Simulation summary

orthorhombic CaI₂ (#58), +0.8% uniaxial strain along [010] by DFT (PBEsol) → cell volume per atom 39.8 A^3/atom
hexagonal LiAuSe (#194) by PET-MAD-S 1.6 (machine-learned potential) → cell volume per atom 20.3 A^3/atom
rock-salt NaBr, at 4.5 GPa by r2SCAN meta-GGA → cell volume per atom 22.6 A^3/atom; vs measured: NaBr (Fm-3m) at ambient pressure: volume = 26.65 Å³/atom (305 K, diffraction)
orthorhombic InGa₂BSb₄ (#25) by DFT (PBEsol) → cell volume per atom 27.0 A^3/atom
trigonal Cd₃SeTe₂ (#164) by PET-MAD-S 1.6 (machine-learned potential) → cell volume per atom 26.4 A^3/atom
BaCd2P2 (P-3m1), -1.6% biaxial strain in the (0001) plane by DFT (PBE) → cell volume per atom 25.5 A^3/atom
hexagonal Hf₂TcFe₃ (#194) by DFT (PBE) → cell volume per atom 14.7 A^3/atom
3C-SiC (#216), +1.5% uniaxial strain along [110] by DFT (PBEsol) → cell volume per atom 10.4 A^3/atom; vs measured: unstrained SiC (F-43m): volume = 10.35 Å³/atom (diffraction)
orthorhombic La₂Ag₃Cu₃Al₄ (#38), +0.8% uniaxial strain along [010] by PET-OMAD-S (machine-learned potential) → cell volume per atom 18.1 A^3/atom
cubic Co₂P (#225) by MACE-MPA-0 (machine-learned potential) → cell volume per atom 11.3 A^3/atom; vs measured: Co2P (Pnma): volume = 10.92 Å³/atom (diffraction)
trigonal TiSiC₂ (#156), -0.75% biaxial strain in the (0001) plane by r2SCAN+rVV10 → cell volume per atom 11.5 A^3/atom
trigonal TaSnPtS₆ (#156), -2% uniaxial strain along [1-100] by rev-vdW-DF2 → cell volume per atom 20.2 A^3/atom
trigonal ordered In₀.₅Al₀.₅P (#156) by DFT (PBEsol) → cell volume per atom 22.8 A^3/atom
rock-salt ZnO (#225), +4.5% biaxial strain in the (001) plane by DFT-LDA → cell volume per atom 9.8 A^3/atom; vs measured: unstrained ZnO (P63mc): volume = 11.90 Å³/atom (293 K, diffraction)
trigonal ordered CdSe₀.₇₅Te₀.₂₅ (#156) by Stillinger-Weber (force field) → cell volume per atom 29.2 A^3/atom
tetragonal SrAl₂PbO₆ (#123) by DFT (PBEsol) → cell volume per atom 10.7 A^3/atom
trigonal Sn₃S₅Se (#156), +1.5% uniaxial strain along [0001] by SevenNet-l3i5+D3(BJ) (machine-learned potential) → cell volume per atom 23.5 A^3/atom
Ta2Co (I4/mcm) by DFT (PBE) → cell volume per atom 15.5 A^3/atom; vs measured: volume = 15.49 Å³/atom (diffraction)
trigonal HfTi₂N₃ (#164) by PET-MAD-S 1.6 (machine-learned potential) → cell volume per atom 10.3 A^3/atom
PbSnO2 (R3m), +3% biaxial strain in the (0001) plane by PET-MAD-S 1.6 (machine-learned potential) → cell volume per atom 19.1 A^3/atom
hexagonal CoCuIn₂ (#187), at 6 GPa by PET-OMat-S (machine-learned potential) → cell volume per atom 16.2 A^3/atom
tetragonal ordered GaP₀.₅As₀.₅ (#115) by GFN1-xTB (tight binding) → cell volume per atom 23.2 A^3/atom
InGa3O6 (Cm), at 6 GPa by DFT (PBEsol) → cell volume per atom 10.6 A^3/atom
trigonal ordered ZnS₀.₅Se₀.₂₅Te₀.₂₅ (#156) by SevenNet-0+D3(BJ) (machine-learned potential) → cell volume per atom 22.4 A^3/atom